Calculated properties

[PBE+D3(BJ)] cubic Cs1 K1 O1 (F-43m), (111) in-plane biaxial strain of +1.6%: V/N = 25.8 Å^3/atom
[PBEsol] tetragonal Al1 Zr2 (I4/mcm): V/N = 20.4 Å^3/atom
[LDA] A-La2O3: V/N = 15.8 Å^3/atom; vs expt.: La2O3 (Ia-3): volume = 18.62 Å³/atom (diffraction)
[LDA] Ga2SeTe2, sheet: calculated bandgap energy = 0.00 eV
[PBE] InGaNSb (R3m): unit-cell edge length a = 3.938 Å, c-axis length = 20.11 Å, crystallographic density Dx = 5.910 g/cm3, average nearest-neighbor distance = 2.211 Å
[vdW-DF-cx] rhombohedral Ag1 Cu3 O2 (R-3m): V/N = 14.1 Å^3/atom
[r2SCAN] BaSrV2O6 (P-6m2), no spin (remark: doubtful: it includes the strain energy of another functional's geometry): energy difference E − EFM (reference initialized as FM) = -5.93 meV per V atom
[r²SCAN+rVV10] rock-salt GeS (Fm-3m): relative energy E_rel (reference: Pnma structure) = 93.19 meV per atom
[r2SCAN] antifluorite Li2Te (Fm-3m): V/N = 23.2 Å^3/atom; vs expt.: volume = 22.93 Å³/atom (diffraction)
[CHGNet 0.3.0 (machine-learned potential)] SiSn (P63mc): lowest zone-center optical phonon frequency (negative if imaginary) = -30.02 cm-1
[PBEsol] rhombohedral ordered In0.5Ga0.5AlO3 (R3), uniaxial strain ε = -1.5% along [11-20]: electron effective mass = 0.31 m_0
[PET-OMat-S (machine-learned potential)] orthorhombic As1 Ca1 I1 Sr1 (Pmm2) (remark: without LO-TO splitting): highest phonon wavenumber at q = 0 (without LO–TO splitting) = 228 cm-1
[PET-OMat-S (machine-learned potential)] V2NP (R-3m): enthalpy of formation = -0.84 eV/atom
[PBE] orthorhombic ordered CdSe0.5S0.5 (Pmn21), (001) in-plane biaxial strain of +0.5% (remark: doubtful): direction-averaged hole mass mh (harmonic mean) = 0.226 m_0
[SevenNet-l3i5 (machine-learned potential)] hexagonal Hf1 In2 O6 Zn1 (P-6m2): V/N = 13.2 Å^3/atom
[PBEsol] rhombohedral Bi1 Co1 O3 (R3c), (0001) in-plane biaxial strain of +1%: V/N = 11.0 Å^3/atom
[PBE] ZrC (R3m): V/N = 16.3 Å^3/atom; vs expt.: ZrC (Fm-3m): volume = 12.98 Å³/atom (298 K, diffraction)
[PBEsol] monoclinic Co1 Fe3 Pt4 (C2/m), uniaxial strain ε = -0.5% along [001]: net magnetization = 1.55 μB/atom
[PBEsol] S6 Sn1 Ti1 Zr1, 2D sheet: conduction band minimum below the vacuum level = 5.62 eV
[LAK] Zr2GeSiS2 (P-4m2), +1.6% biaxial strain in the (001) plane: V/N = 18.4 Å^3/atom
[PBE] Au9Ag2CuIn3 (P3m1), at 2 GPa: relative volume change = -2.077 %
[PBE] Pb1 S2 Sn1, 2D sheet, biaxial strain ε∥ = -0.75%: calculated smallest direct gap = 1.487 eV
[PET-OMAD-S (machine-learned potential)] orthorhombic ordered Ta0.25Nb0.75N (Pmm2), under 1.5 GPa pressure: V/N = 10.6 Å^3/atom
[RPBE] HfTeF2 (P4/mmm): enthalpy of formation = -2.44 eV/atom
[GFN1-xTB (tight binding)] rhombohedral Ga3 O6 Sc1 (R3): incompressibility = 127 GPa
[MACE-MPA-0 (machine-learned potential)] rhombohedral ordered In0.5Al0.5Sb (R3m), under 1.5 GPa pressure (remark: without LO-TO splitting): highest phonon wavenumber at q = 0 (without LO–TO splitting) = 302 cm-1
[PBEsol] trigonal ordered Hf0.5Zr0.5TiNbN3 (P3m1), (0001) in-plane biaxial strain of +2.4% (remark: doubtful): energy difference ΔE with respect to the unstrained lattice = 15.97 meV per atom
[PBE+U] orthorhombic Cs1 Mn1 O4 P1 (Pnma): net magnetization = 0.00 μB/atom
[PET-OMAD-S (machine-learned potential)] zinc-blende CdTe (F-43m), (001) in-plane biaxial strain of +0.75% (remark: without LO-TO splitting): highest phonon wavenumber at q = 0 (without LO–TO splitting) = 143 cm-1; vs expt.: unstrained CdTe (F-43m): highest zone-centre phonon = 141 cm⁻¹ (Raman scattering)
[PBEsol] R8 Ge (R-3), (11-20) in-plane biaxial strain of -2.25%: V/N = 20.0 Å^3/atom; vs expt.: unstrained Ge (Fd-3m): volume = 22.64 Å³/atom (298 K, diffraction)
[r2SCAN] trigonal N8 Nb2 Ti3 W3 (P3m1), (0001) in-plane biaxial strain of +1%: DOS within ~0.4 eV of EF = 0.331 states/eV per atom, energy difference ΔE with respect to the unstrained lattice = 4.438 meV per atom, avg. in-plane stress (+ = tension) = 7.154 GPa
[PBE] rhombohedral ordered Ge0.125Si0.875C (R3m): enthalpy of formation = -0.18 eV/atom